Simulation summary

wurtzite GaP (P63mc), -1.5% biaxial strain in the (11-20) plane; rMS-RPBEl (remark: doubtful: the cell may not be fully relaxed); atomic volume 20.3 Å³/atom; vs experimental value: unstrained GaP (F-43m): volume = 20.24 Å³/atom (diffraction)
Sb<sub>2</sub>Se<sub>2</sub>Te (R3m, #160); r2SCAN+D3(BJ); atomic volume 28.8 Å³/atom; vs experimental value: volume = 28.79 Å³/atom (diffraction)
La<sub>2</sub>AsTe (C2/m, #12); PET-MAD-S 1.6 (machine-learned potential); atomic volume 31.8 Å³/atom
Al<sub>2</sub>NP (Pmn2<sub>1</sub>, #31), -1% (001) biaxial strain; GGA-PBEsol; atomic volume 14.4 Å³/atom